With GGA-PBEsol, we obtain for N_O (10-fold site) in alpha-strontium uranate (site fraction 1/16) a calculated widest gap near the Fermi level of 1.341 eV and a calculated gap between filled and empty levels of 0.080 eV. Calculations on CoPd3 (space group #139) with GGA-PBEsol yield a lattice constant a of 3.789 Å, a lattice constant c of 7.643 Å, a density of 11.45 g/cm³, a mean distance to the nearest neighbour of 2.679 Å and a shortest distance between two atoms of 2.679 Å. With r²SCAN+SOC, we obtain for C_i⁰ in CaTaGe (space group #129) (24-atom host supercell) a density of states within about 0.4 eV of the Fermi level of 0.249 states/eV per atom. Calculations on Na2PdZnO4 (space group P2/m) with GGA-PBEsol yield a bulk modulus of 112 GPa. With r²SCAN, we obtain for ZrNi2Si2 (space group I4/mmm) a lattice constant a of 3.751 Å, a lattice constant c of 9.639 Å, a density of 6.484 g/cm³, a mean distance to the nearest neighbour of 2.381 Å and a shortest distance between two atoms of 2.252 Å. Measurements on it find a = 3.75, c = 9.68 Å (diffraction). Calculations on Ta substituting for Zr (site 2 of 3) in Zr2S3 (space group P-31c) (1 in 16) with GFN1-xTB (tight binding) (remark: doubtful: it relaxed to a cell whose proportions differ from the given one's by over 8%) yield a density of states within about 0.4 eV of the Fermi level of 2.380 states/eV per atom. With GGA-PBEsol, we obtain for Hf2Fe2IrRhIn2 (space group #115) a density of states within about 0.4 eV of the Fermi level of 0.433 states/eV per atom. With r²SCAN, we obtain for SnSO (space group #198) a volume of 16 Å³ per atom.